Relaxed structures from a DFT study of interstitial Fe in BN (F-43m)

They can include metastable forms and reference structures, such as a clean host or a free molecule. Learned potentials proposed many of the starting structures, and made any amorphous part.

A periodic cell (B64FeN64, charge +4, net moment 4 μB), relaxed in DD-RSH-CAM with forces of up to 0.15 eV/Å left:
129
Lattice="-7.2194 0 7.2194 0 7.2194 7.2194 -7.2194 7.2194 0" pbc="T T T"
B -1.804 1.805 0.005
B -0.064 0.066 0.064
B -3.543 3.545 0.064
B -5.421 5.426 0.24
B -1.805 0.009 1.804
B -3.6 1.807 1.802
B -0.009 1.805 1.803
B -5.405 3.595 1.83
B -1.806 3.603 1.801
B -7.238 5.425 1.832
B -3.592 5.407 1.831
B -5.423 7.239 1.832
N -2.707 2.708 2.709
N -4.51 4.511 2.714
N -6.319 6.321 2.715
N -8.123 8.123 2.71
B -3.545 0.067 3.543
B -0.068 3.545 3.542
B -5.404 1.838 3.588
B -1.807 1.805 3.599
B -7.214 3.616 3.609
B -3.609 3.611 3.607
B -8.996 5.425 3.592
B -5.415 5.416 3.611
B -1.834 5.406 3.59
B -7.221 7.22 3.607
B -3.614 7.216 3.61
B -5.426 8.995 3.59
N -4.51 2.714 4.512
N -6.315 4.515 4.517
N -2.714 4.511 4.512
N -8.117 6.321 4.513
N -4.514 6.317 4.517
N -9.914 8.136 4.51
N -6.32 8.117 4.513
N -8.137 9.913 4.508
B -5.405 0.241 5.404
B -7.235 1.834 5.421
B -3.59 1.836 5.405
B -8.992 3.591 5.421
B -5.414 3.618 5.41
B -1.834 3.592 5.404
B -10.588 5.4 5.431
B -7.212 5.416 5.41
B -3.617 5.415 5.41
B -0.243 5.411 5.412
B -8.997 7.237 5.406
B -5.415 7.213 5.411
B -1.833 7.238 5.421
B -7.239 8.996 5.404
B -3.591 8.994 5.421
B -5.412 10.582 5.415
N -6.319 2.713 6.323
N -8.116 4.51 6.323
N -4.513 4.514 6.32
N -9.891 6.328 6.331
N -6.316 6.317 6.321
N -2.712 6.321 6.323
N -8.121 8.122 6.317
N -4.509 8.118 6.323
N -11.719 8.159 6.328
N -9.928 9.93 6.318
N -6.327 9.892 6.329
N -8.16 11.721 6.33
B -5.423 1.834 7.234
B -7.218 3.611 7.216
B -3.614 3.614 7.214
B -8.993 5.408 7.237
B -5.414 5.416 7.209
B -1.834 5.424 7.237
B -10.817 7.232 7.23
B -7.216 7.218 7.213
B -3.61 7.219 7.216
B -9.024 9.025 7.216
B -5.406 8.996 7.236
B -7.229 10.821 7.23
N -8.122 2.707 8.125
N -9.912 4.508 8.137
N -6.319 4.51 8.121
N -8.12 6.318 8.123
N -4.509 6.321 8.122
N -13.541 8.137 8.138
N -9.927 8.123 8.123
N -6.316 8.123 8.123
N -2.707 8.123 8.126
N -11.733 9.928 8.123
N -8.121 9.929 8.121
N -4.507 9.915 8.137
N -9.928 11.733 8.124
N -8.136 13.543 8.139
N -11.719 6.331 8.159
N -6.328 11.723 8.157
B -5.424 3.592 8.995
B -7.238 5.407 8.994
B -3.591 5.424 8.995
B -9.025 7.22 9.022
B -5.405 7.241 8.994
B -10.831 9.026 9.022
B -7.218 9.027 9.022
B -9.023 10.832 9.022
N -8.138 4.507 9.913
N -9.928 6.317 9.93
N -6.33 6.332 9.89
N -11.732 8.121 9.93
N -8.122 8.123 9.928
N -4.506 8.14 9.914
N -13.543 9.913 9.915
N -9.927 9.928 9.928
N -6.316 9.931 9.928
N -11.721 11.722 9.894
N -8.12 11.734 9.931
N -9.913 13.543 9.916
B -5.415 5.422 10.588
B -7.23 7.233 10.818
B -9.024 9.026 10.826
B -10.818 10.819 10.818
N -13.642 11.64 11.635
N -11.645 13.64 11.638
N -8.159 6.33 11.722
N -9.927 8.121 11.734
N -6.329 8.16 11.721
N -11.719 9.89 11.721
N -8.119 9.928 11.734
N -9.889 11.719 11.722
Fe -12.637 12.628 12.63
N -8.135 8.137 13.544
N -9.91 9.912 13.544
N -11.624 11.641 13.629
N -13.627 13.63 13.641

A periodic cell (B64FeN64, charge +3, net moment 3 μB), relaxed in DD-RSH-CAM with forces of up to 0.24 eV/Å left:
129
Lattice="-7.2194 0 7.2194 0 7.2194 7.2194 -7.2194 7.2194 0" pbc="T T T"
B -1.788 0.014 1.776
B -3.597 1.829 1.779
B -0.014 1.787 1.778
B -5.415 3.614 1.799
B -1.806 3.602 1.796
B -3.61 5.413 1.813
B -5.424 7.209 1.799
N -2.707 2.71 2.69
N -4.514 4.509 2.698
N -6.324 6.308 2.693
N -8.125 8.116 2.689
B -3.547 0.094 3.562
B -5.415 1.829 3.602
B -1.818 1.8 3.588
B -0.071 3.538 3.568
B -7.217 3.612 3.608
B -3.612 3.61 3.601
B -8.999 5.438 3.58
B -5.419 5.407 3.602
B -1.809 5.402 3.613
B -7.23 7.198 3.588
B -3.613 7.197 3.61
B -5.451 8.942 3.558
N -4.514 2.71 4.505
N -6.322 4.509 4.505
N -2.71 4.503 4.508
N -8.13 6.313 4.503
N -4.517 6.305 4.507
N -9.913 8.139 4.503
N -6.343 8.087 4.499
N -8.16 9.885 4.504
B -5.772 10.392 5.345
B -5.439 0.059 5.42
B -7.224 1.812 5.417
B -3.616 1.818 5.411
B -9.005 3.582 5.434
B -5.419 3.609 5.409
B -1.833 3.597 5.418
B -7.218 5.405 5.406
B -3.612 5.407 5.41
B -9.001 7.24 5.408
B -5.42 7.191 5.409
B -1.801 7.206 5.418
B -7.297 8.937 5.4
B -3.604 8.969 5.435
B -7.271 12.608 5.465
B -10.662 5.533 5.571
N -6.321 2.707 6.312
N -8.125 4.51 6.314
N -4.516 4.508 6.313
N -6.323 6.307 6.314
N -2.705 6.31 6.309
N -11.733 8.13 6.318
N -8.136 8.103 6.324
N -4.518 8.1 6.318
N -9.938 9.921 6.322
N -8.153 11.714 6.343
N -9.857 6.384 6.359
N -6.392 9.809 6.413
B -5.426 1.807 7.216
B -10.81 3.604 7.229
B -7.223 3.599 7.209
B -3.621 3.609 7.213
B -5.415 5.407 7.203
B -1.813 5.415 7.218
B -12.638 5.452 7.244
B -7.218 7.201 7.223
B -3.595 7.217 7.2
B -10.835 7.252 7.25
B -9.04 9.024 7.228
B -8.989 5.408 7.251
B -5.408 8.977 7.251
B -7.26 10.824 7.258
N -8.125 2.703 8.107
N -9.916 4.515 8.122
N -6.321 4.509 8.115
N -11.73 6.333 8.13
N -8.113 6.31 8.133
N -4.503 6.327 8.103
N -13.54 8.115 8.108
N -9.931 8.125 8.131
N -6.32 8.112 8.127
N -2.705 8.126 8.102
N -11.739 9.927 8.125
N -8.136 9.92 8.136
N -4.517 9.934 8.098
N -9.928 11.731 8.12
N -6.317 11.727 8.105
N -8.12 13.534 8.106
B -5.452 3.589 8.986
B -7.227 5.396 9.007
B -3.549 5.465 8.957
B -9.027 7.211 9.038
B -5.388 7.279 8.967
B -10.845 9.003 9.011
B -7.223 9.024 9.04
B -9.011 10.832 9.013
B -7.218 12.635 9.013
N -8.116 4.503 9.923
N -9.923 6.308 9.929
N -6.34 6.357 9.888
N -11.738 8.1 9.912
N -8.124 8.115 9.935
N -4.499 8.157 9.894
N -13.547 9.908 9.911
N -9.911 9.896 9.906
N -6.32 9.931 9.919
N -8.127 11.732 9.917
N -11.726 11.762 9.879
N -9.912 13.554 9.905
B -5.216 5.795 10.491
B -10.718 10.749 10.736
B -7.234 7.239 10.849
B -9.009 8.998 10.845
N -8.108 6.293 11.729
N -9.926 8.105 11.728
N -6.324 8.138 11.724
N -11.786 9.808 11.732
N -8.128 9.925 11.727
N -9.914 11.729 11.728
N -11.7 13.683 11.676
Fe -11.971 11.789 11.801
N -13.702 11.512 11.875
N -8.122 8.119 13.525
N -9.94 9.925 13.52
N -13.529 13.528 13.514
N -11.638 11.867 13.612
B -7.225 7.221 14.429
B -9.022 9.017 14.43

A periodic cell (B64FeN64, charge +3, net moment 1 μB), relaxed in DD-RSH-CAM with forces of up to 0.11 eV/Å left:
129
Lattice="-7.2194 0 7.2194 0 7.2194 7.2194 -7.2194 7.2194 0" pbc="T T T"
B -3.582 3.599 0.018
B -1.791 0.011 1.78
B -3.6 1.817 1.788
B -0.016 1.789 1.78
B -5.414 3.613 1.802
B -1.807 3.599 1.802
B -3.611 5.414 1.815
B -5.426 7.213 1.8
N -2.711 2.706 2.696
N -4.515 4.511 2.699
N -6.322 6.31 2.696
N -8.126 8.116 2.691
B -3.562 0.055 3.566
B -5.417 1.82 3.606
B -1.819 1.798 3.59
B -7.214 3.61 3.608
B -3.615 3.609 3.604
B -0.059 3.558 3.572
B -8.993 5.444 3.577
B -5.417 5.408 3.604
B -1.813 5.407 3.612
B -7.228 7.203 3.589
B -3.616 7.206 3.611
B -5.465 8.964 3.558
N -4.516 2.706 4.505
N -6.321 4.509 4.505
N -2.712 4.506 4.507
N -8.126 6.314 4.504
N -4.518 6.312 4.506
N -9.927 8.122 4.504
N -6.34 8.098 4.499
N -8.154 9.895 4.502
B -5.453 0.035 5.424
B -7.223 1.806 5.418
B -3.621 1.811 5.41
B -8.993 3.575 5.44
B -5.418 3.608 5.408
B -1.83 3.601 5.413
B -7.215 5.406 5.408
B -3.614 5.409 5.408
B -9.001 7.241 5.405
B -5.419 7.198 5.408
B -1.806 7.21 5.418
B -7.288 8.954 5.401
B -3.603 8.984 5.443
B -5.767 10.486 5.353
B -7.259 12.62 5.447
B -10.64 5.517 5.596
N -6.321 2.705 6.311
N -8.121 4.508 6.317
N -4.516 4.509 6.311
N -6.322 6.31 6.312
N -2.709 6.312 6.308
N -11.738 8.121 6.312
N -8.135 8.108 6.32
N -4.518 8.108 6.316
N -9.939 9.921 6.315
N -8.144 11.719 6.328
N -9.858 6.383 6.367
N -6.387 9.835 6.395
B -5.429 1.802 7.213
B -7.221 3.596 7.212
B -3.62 3.609 7.208
B -12.639 5.449 7.237
B -5.415 5.408 7.202
B -1.81 5.417 7.211
B -7.218 7.206 7.219
B -3.599 7.217 7.204
B -0.009 7.219 7.214
B -9.04 9.027 7.221
B -5.409 8.99 7.243
B -1.801 9.014 7.217
B -7.256 10.83 7.249
B -8.986 5.405 7.258
B -10.841 7.252 7.251
N -8.126 2.702 8.111
N -9.915 4.512 8.128
N -6.322 4.508 8.114
N -11.732 6.33 8.128
N -8.115 6.312 8.131
N -4.507 6.323 8.104
N -13.543 8.115 8.11
N -9.932 8.127 8.128
N -6.319 8.117 8.121
N -2.706 8.122 8.107
N -11.741 9.926 8.119
N -8.133 9.924 8.128
N -4.515 9.931 8.105
N -9.927 11.731 8.112
N -6.315 11.728 8.107
N -8.122 13.534 8.108
B -5.454 3.585 8.983
B -7.237 5.396 9.005
B -3.558 5.457 8.96
B -9.031 7.214 9.036
B -5.398 7.267 8.973
B -10.848 9.003 9.004
B -7.222 9.026 9.034
B -9.004 10.838 9
B -7.216 12.638 9.013
N -8.123 4.504 9.923
N -9.928 6.314 9.928
N -6.354 6.355 9.882
N -11.741 8.114 9.918
N -8.125 8.118 9.931
N -4.507 8.136 9.906
N -13.55 9.914 9.909
N -9.901 9.895 9.895
N -6.32 9.928 9.919
N -8.124 11.732 9.917
N -11.73 11.762 9.877
N -9.917 13.546 9.908
B -5.312 5.712 10.549
B -10.696 10.749 10.702
B -7.243 7.239 10.846
B -9.007 8.998 10.844
N -8.118 6.302 11.729
N -9.933 8.117 11.73
N -6.327 8.131 11.726
N -11.798 9.852 11.747
N -8.124 9.923 11.728
N -9.894 11.733 11.736
N -11.753 13.611 11.693
N -13.648 11.579 11.83
Fe -11.827 11.731 11.796
N -8.125 8.117 13.528
N -9.933 9.923 13.527
N -13.538 13.527 13.522
N -11.639 11.833 13.599
